YCu₂Ge₂ (I4/mmm, no. 139) by r2SCAN+rVV10 -> cell volume per atom 16 Å^3/atom
Au₃Hg₇ (Im3̄m, no. 229) by r2SCAN -> cell volume per atom 24 Å^3/atom
Ba2YInSe5 (Cmc21) by r2SCAN+rVV10 -> cell volume per atom 30 Å^3/atom [measured: volume = 29.37 Å³/atom (153 K, diffraction)]
1T-platinum ditelluride by vdW-DF3-opt2 -> cell volume per atom 25 Å^3/atom [measured: volume = 24.43 Å³/atom (diffraction)]